{"compound": "Cu2Hg2In2TeS5", "space_group": "P1, triclinic", "method": "r2SCAN", "highest Γ-point phonon frequency of the simulation cell [1/cm]": 312.2, "E_mix (ref. CuHgInTe3 and CuHgInS3, both Cm) [meV per atom]": 16.32}
{"compound": "CdO", "space_group": "Fm-3m, cubic", "method": "r2SCAN+D3(BJ)", "highest Γ-point phonon frequency of the simulation cell [1/cm]": 435.8}
{"compound": "SrPb5Si2Cl4", "space_group": "C2/m", "method": "PET-MAD-S 1.6 (machine-learned potential)", "highest Γ-point phonon frequency of the simulation cell [1/cm]": 314.1}
{"compound": "ordered In0.5Ga0.5P", "space_group": "C2/m, monoclinic", "method": "PET-OMAD-S (machine-learned potential)", "highest Γ-point phonon frequency of the simulation cell [1/cm]": 312.4}
{"compound": "ordered Ta2.5Nb0.5S2", "space_group": "Cmmm, orthorhombic", "method": "r2SCAN+D3(BJ)", "highest Γ-point phonon frequency of the simulation cell [1/cm]": 324.3, "E_mix (ref. Nb3S2 and Ta3S2, both I4/mmm) [meV per atom]": 7.827}
{"compound": "Cu2NiCo", "space_group": "P4/mmm", "method": "PET-OMat-S (machine-learned potential)", "highest Γ-point phonon frequency of the simulation cell [1/cm]": 281.2}
{"compound": "Ag2Cd2I5Cl", "space_group": "Cm", "method": "r2SCAN", "highest Γ-point phonon frequency of the simulation cell [1/cm]": 179.9}
{"compound": "hexagonal CdSe", "method": "PBEsol", "highest Γ-point phonon frequency of the simulation cell [1/cm]": 193.2}
{"compound": "TiNi3", "space_group": "Fmmm, orthorhombic", "method": "PET-OMat-S (machine-learned potential)", "highest Γ-point phonon frequency of the simulation cell [1/cm]": 271.8}
{"compound": "wurtzite InAs", "method": "r2SCAN", "highest Γ-point phonon frequency of the simulation cell [1/cm]": 221.7}
{"compound": "Ba5La", "space_group": "P4/mmm, tetragonal", "method": "HISS", "remark": "doubtful: it relaxed to a cell whose proportions differ from the given one's by over 8%", "highest Γ-point phonon frequency of the simulation cell [1/cm]": 83.01}
{"compound": "ZnHgWO4", "space_group": "Cc, monoclinic", "method": "HSE06", "highest Γ-point phonon frequency of the simulation cell [1/cm]": 937.9, "E_mix (ref. Zn2WO4 and Hg2WO4, both C2/c) [meV per atom]": -98.94}
{"compound": "NbNi4Ga", "space_group": "P-1", "method": "r2SCAN", "highest Γ-point phonon frequency of the simulation cell [1/cm]": 305.0}
{"compound": "MgCd2HgS2Se2", "space_group": "Pm, monoclinic", "method": "r2SCAN", "highest Γ-point phonon frequency of the simulation cell [1/cm]": 332.0, "E_mix (ref. Cd3HgS2Se2 and Mg3HgS2Se2, both Pmm2) [meV per atom]": 1.105}
{"compound": "CuCrO2", "space_group": "Cmcm, orthorhombic", "system": "P = 6 GPa", "expt.": "CuCrO2 (R-3m): ordered moment = 2.8 μB (for Cr, give or take 0.2, the largest moment of an elliptical helix, at 5 K, by neutron diffraction, on a single crystal)", "method": "r2SCAN", "highest Γ-point phonon frequency of the simulation cell [1/cm]": 771.4, "largest local magnetic moment (spin contribution) [Bohr magnetons]": 2.519}
{"compound": "ordered Zn0.5Cd0.5S", "space_group": "P4/mmm, tetragonal", "method": "SevenNet-0 (machine-learned potential)", "highest Γ-point phonon frequency of the simulation cell [1/cm]": 253.3}
{"compound": "NiO", "space_group": "R-3m, rhombohedral", "system": "ε = -2.25% along [11-20], all other strain components zero", "expt.": "unstrained NiO (rhombohedral, R-3m): ordered moment = 2 μB (for Ni, neutron diffraction)", "method": "r2SCAN", "highest Γ-point phonon frequency of the simulation cell [1/cm]": 534.7, "largest local magnetic moment (spin contribution) [Bohr magnetons]": 1.583, "strain energy Es [meV per atom]": 5.171, "stress along the uniaxial loading direction (positive for tension) [GPa]": -8.338}
{"compound": "Sr2MnZnO2Se2", "space_group": "Cm, monoclinic", "method": "HSE06", "highest Γ-point phonon frequency of the simulation cell [1/cm]": 611.4, "largest local magnetic moment (spin contribution) [Bohr magnetons]": 4.040}
{"compound": "MgAs4", "space_group": "P2_1/c, monoclinic", "method": "HSE06", "highest Γ-point phonon frequency of the simulation cell [1/cm]": 289.6}
{"compound": "BaIn2TeSe3", "space_group": "C2, monoclinic", "method": "HSE06", "highest Γ-point phonon frequency of the simulation cell [1/cm]": 232.9, "E_mix (ref. BaIn2Te4 and BaIn2Se4, both I422) [meV per atom]": 10.61}
{"compound": "Nb2MoO8", "space_group": "Cm, monoclinic", "method": "MACE-MPA-0 (machine-learned potential)", "highest Γ-point phonon frequency of the simulation cell [1/cm]": 839.3}
{"compound": "IrCrO4", "space_group": "Cmmm, orthorhombic", "method": "SevenNet-0 (machine-learned potential)", "highest Γ-point phonon frequency of the simulation cell [1/cm]": 693.9}
{"compound": "As", "space_group": "R-3m, rhombohedral", "method": "r2SCAN+D3(BJ)", "highest Γ-point phonon frequency of the simulation cell [1/cm]": 350.3}
{"compound": "MgMn2O3", "space_group": "C2/m, monoclinic", "method": "r2SCAN", "highest Γ-point phonon frequency of the simulation cell [1/cm]": 520.5, "largest local magnetic moment (spin contribution) [Bohr magnetons]": 4.317}